First-principles data

NaBiS2 (C2/c) was studied in hybrid DFT (HSE06), where its theoretical energy gap equals 1.26 eV. In the lab, NaBiS2 (alloy, Fm-3m) shows a band gap of 1.4 eV (nanostructure, optical absorption).
RbCdSb (P6$_{3}$/mmc, no. 194) (element: Rb) was studied in PBEsol, harmonic, where its DFT-PBEsol per-axis ⟨u²⟩^(1/2) of Rb at T = 298 K equals 0.167 Å.